Computed values

Task: estimate the DFT (PBE) result for thortveitite-type manganese pyrovanadate ([010] axis strained uniaxially by -1.2%) (remark: doubtful: the gap is so narrow that the bands may be crossed or inverted).
Answer: calculated band gap 0.1 eV
When unstrained Mn2V2O7 (beta, monoclinic thortveitite-like, C2/m) is measured, the band gap is 1.75 eV (powder, UV-vis diffuse reflectance).